Simulation summary

MnB2O4 in C2/c, monoclinic / r2SCAN / largest spin moment on one atom: 4.580 μB
Ba2SrTi3O9 in P4mm, tetragonal, -1.2% biaxial strain in the (001) plane / PBEsol / hole mass (harmonic mean over directions): 1.176 m_e / energy relative to the unstrained cell: 3.642 meV/atom / mean in-plane stress, positive in tension: -3.792 GPa
Th3Pb2 in P4/mbm, tetragonal / r2SCAN / formation energy: -0.43 eV/atom
MgSn4S3Se2 in Cm / GLLB-SC / calculated band gap: 0.56 eV
Ni3Fe in Pmmn, +3% biaxial strain in the (001) plane / EAM (force field) / energy relative to the unstrained cell: 19.47 meV/atom / mean in-plane stress, positive in tension: 8.774 GPa
K2SbNbO6 in P4/mmm, -2.4% biaxial strain in the (001) plane / PW91 / volume: 12.5 Å³/atom
AgY2Ge2 in P4/mbm, tetragonal / rSCAN / density of states within about 0.2 eV of the Fermi level: 0.466 states/eV per atom
bismuth selenide, nanosheet / PBE / lowest optical phonon at the zone centre (negative if imaginary): 40.30 cm⁻¹
WMo6 in Fmmm, orthorhombic, -1% biaxial strain in the (010) plane / PET-MAD-S 1.6 (machine-learned potential) / volume: 15.6 Å³/atom
Ga2AlN3 in Immm, orthorhombic, +1% uniaxial strain along [001] / PBEsol / volume: 9.1 Å³/atom
fcc Fe in Fm-3m / PBE (remark: not the ground state) / mean Fermi velocity: 3.774 10⁵ m/s / spin polarisation near the Fermi level: 14.83 % / shear modulus (Hill average): 138.6 GPa / Young's modulus (Hill average): 341.1 GPa / elastic constant C44: 181.1 GPa / largest spin moment on one atom: 1.030 μB; vs experiment: Young's modulus 120 GPa (austenite (fcc), 1185 K, dynamic technique), C44 77 GPa (fcc, 1428 K), ordered moment 0.7 μB (fcc, for Fe, metastable fcc phase); Fe (α, bcc, Im-3m): shear modulus 84 GPa
CoPtSi2 in P4/mmm, tetragonal / PET-OMat-S (machine-learned potential) (remark: doubtful: it relaxed to a cell whose proportions differ from the given one's by over 8%) / elastic constant C44: 15.29 GPa / Poisson's ratio (Hill average): 0.466 / longitudinal speed of sound in a polycrystal: 4.480 km/s / transverse speed of sound in a polycrystal: 1.130 km/s / elastic Debye temperature: 164.9 K
TiSn2S5Se in P3m1, +2.25% uniaxial strain along [0001] / LDA / energy relative to the unstrained cell: 1.014 meV/atom / uniaxial stress, positive in tension: 0.651 GPa
HfTi7Si8 in Fmmm, +3% biaxial strain in the (100) plane, other dimensions held / r2SCAN / mean distance to the nearest neighbour: 2.660 Å / shortest distance from Ti to its first shell of neighbours: 2.625 Å / longest distance from Ti to its first shell of neighbours: 2.990 Å
copper dialuminide in I4/mmm, tetragonal / PBEsol / bulk modulus: 104 GPa; vs experiment: CuAl2 (I4/mcm): bulk modulus 117 GPa (powder, equation of state fit)
fluorite PrO2 / PET-OMat-S (machine-learned potential) (remark: without LO-TO splitting) / highest zone-center phonon frequency: 376 cm-1